crystal  space group  system  theory  remark  result  experimental value
intermetallic Y6Pd2Li3Ag  I4mm  -  BEEF-vdW  -  volume per atom 24 Å^3/atom  -
Pb2CdSSe2  P-3m1  -  DFT (PBEsol)  -  wavenumber of the lowest-lying optical phonon at the Brillouin zone centre (negative if imaginary) 49.25 1/cm  -
CaPd2Sn  R-3m  +1.5% uniaxial strain along [1-100]  hybrid DFT (HSE06)  without LO-TO splitting  highest-frequency Γ mode without LO–TO splitting 217 1/cm  -
CsRbZn2Bi2  P4mm  -  DFT (PBEsol)  -  c33 19.47 GPa; c44 6.52 GPa; Hill-averaged Poisson ratio 0.254; longitudinal sound velocity v_l (polycrystalline) 2.174 km s⁻¹; transverse sound velocity v_t of the polycrystalline aggregate 1.249 km s⁻¹; Debye temperature Θ_D from the average sound velocity 128.0 K  -
MgCN2  R-3m  uniaxial strain ε = +2% along [0001]  DFT-LDA  -  computed lowest direct band-gap energy E_dir 4.471 eV  -
CsBrF2  R-3m  (0001) in-plane biaxial strain of +0.75%  DFT (r2SCAN)  without LO-TO splitting  highest-frequency Γ mode without LO–TO splitting 450 1/cm  -
FrCsAt2  P4/mmm  +1.6% biaxial strain in the (001) plane  SCAN0  -  computed lowest direct band-gap energy E_dir 4.415 eV  -
HfZrSe2Te2  P-3m1  -  hybrid DFT (HSE06)  -  computed bandgap 0.0 eV  -
ordered PbSe0.5Te0.5  Pmm2  -  DFT (r2SCAN)  -  volume per atom 33 Å^3/atom  -
intermetallic BaMg6Al2  P4/mmm  -  DFT (PBEsol)  without LO-TO splitting  highest-frequency Γ mode without LO–TO splitting 295 1/cm  -
calcium bismuth zirconium oxide CaBi2ZrO6  R-3  -  MACE-MPA-0 (machine-learned potential)  -  E_f -2.4 eV atom⁻¹  -
lead tin oxide Pb3SnO  Pm-3m  same cell size and shape as Ca3SnO  rMS-RPBEl  -  density of states within about 0.2 eV of the Fermi energy 0.221 states/eV per atom  -
intermetallic AgCu5  R32  -  DFT (PBEsol)  -  volume per atom 12 Å^3/atom  -
TeSeO6  R-3  uniaxial strain ε = -1.2% along [0001]  GW (G0W0@HSE06)  -  computed lowest direct band-gap energy E_dir 3.464 eV  -
lithium tin selenide Li2SnSe3  Imm2  -  DFT (r2SCAN)  -  volume per atom 26 Å^3/atom  Li2SnSe3 (Cc): volume = 25.08 Å³/atom (173 K, diffraction)
zinc aluminum selenide ZnAl2Se4  P-42m  -  DFT (r2SCAN)  -  volume per atom 24 Å^3/atom  ZnAl2Se4 (I-4): volume = 23.58 Å³/atom (diffraction)
intermetallic RhPd3  I4/mmm  same cell size and shape as RhCu3  DFT (PBEsol)  -  ρ_ab (phonon-limited, 300 K) 6.169 μΩ·cm; phonon contribution to the c-axis resistivity at room temperature 8.966 μΩ·cm; λ_ep 0.310; mean free path l_e of conduction electrons at room temperature 7.773 nm  -
FeTeSe  Pmn21  -  mTASK  -  computed bandgap 0.9 eV  -
intermetallic Ti3W2V  P4/mmm  -  DFT (PBEsol)  not the ground state; doubtful  wavenumber of the lowest-lying optical phonon at the Brillouin zone centre (negative if imaginary) 60.92 1/cm  -
intermetallic Ti4VIr3  I4/mmm  -  DFT (PBEsol)  -  c33 378.2 GPa; c44 84.50 GPa; Hill-averaged Poisson ratio 0.329; longitudinal sound velocity v_l (polycrystalline) 5.402 km s⁻¹; transverse sound velocity v_t of the polycrystalline aggregate 2.724 km s⁻¹; Debye temperature Θ_D from the average sound velocity 374.0 K  -
CdHgZn2Te4  Cm  -  DFT (r2SCAN)  -  E_f -0.5 eV atom⁻¹  -
potassium aluminum tin oxide KAlSnO4  I-4  -  r2SCAN+D3(BJ)-ATM  doubtful  directionally averaged hole effective mass (harmonic mean) 4.275 m0  -
AgC2N3  Pnma  -  DFT (PBEsol)  without LO-TO splitting  highest-frequency Γ mode without LO–TO splitting 2337 1/cm  -
NbSe2  P63/mmc  -  optB88-vdW  -  density of states within about 0.4 eV of the Fermi energy 0.649 states/eV per atom  -
Ag  Fm-3m  under biaxial strain of +1.5% in the (110) plane, other dimensions fixed  DFT-LDA  -  density of states within about 0.2 eV of the Fermi energy 0.261 states/eV per atom; avg. Fermi velocity v_F 14.24 10⁵ m/s; direction-averaged Drude plasma frequency 9.246 eV; orientationally averaged ρλ figure of merit 8.318 10⁻¹⁶ Ω m²; E_strained − E_unstrained 6.490 meV per atom; ⟨σ_∥⟩ (tension positive) 4.215 GPa  unstrained Ag (Fm-3m): plasma energy = 9.2 eV (Drude plasma energy)
LaY3In4O12  Pm  -  DFT (r2SCAN)  -  mean interatomic distance between lanthanum and its 8 nearest neighbouring atoms 2.615 angstrom; mean interatomic distance between yttrium and its 8 nearest neighbouring atoms 2.516 angstrom  -
iron aluminum vanadium silicide Fe6Al3V2Si  Cmmm  -  MACE-MPA-0 (machine-learned potential)  -  arithmetic mean of the Voigt and Reuss shear moduli 112.6 GPa; Young's modulus (Voigt–Reuss–Hill average) 282.1 GPa; maximum zone-centre phonon frequency ω_max of the modelled cell 335.6 1/cm; mixing enthalpy with respect to P4/mmm Fe2AlSi and P4/mmm Fe2AlV -23.98 meV per atom; Hill-averaged Poisson ratio 0.252; longitudinal sound velocity v_l (polycrystalline) 7.168 km s⁻¹  -
Mg2Ni3Si  R-3m  -  mBEEF  -  volume per atom 13 Å^3/atom  -
ordered Ba2Mg0.5Zn0.5  P4/mmm  -  DFT (r2SCAN)  -  volume per atom 47 Å^3/atom  -
HgMg4SSe4  R3m  -  DFT (r2SCAN)  -  E_f -1.2 eV atom⁻¹  -
vanadium cobalt arsenide VCoAs  P4/nmm  -  N12  -  density of states within about 0.4 eV of the Fermi energy 1.083 states/eV per atom; c11 194.3 GPa; c12 194.9 GPa; c13 141.1 GPa; c33 373.9 GPa; c44 -89.38 GPa  -
copper germanide Cu3Ge  Pm-3m  -  DFT-LDA  without LO-TO splitting  highest-frequency Γ mode without LO–TO splitting 231 1/cm  -